When WCuO4 (P-1) is measured, the bulk modulus is 139 GPa (triclinic cuproscheelite, high-pressure powder x-ray diffraction). According to r²SCAN+U+rVV10, triclinic WCuO4 has a bulk modulus of 139 GPa.

At the DFT (r2SCAN) level, the (100) surface of MgSeO3 (space group C2/c) shows an ionization potential of 6.26 eV.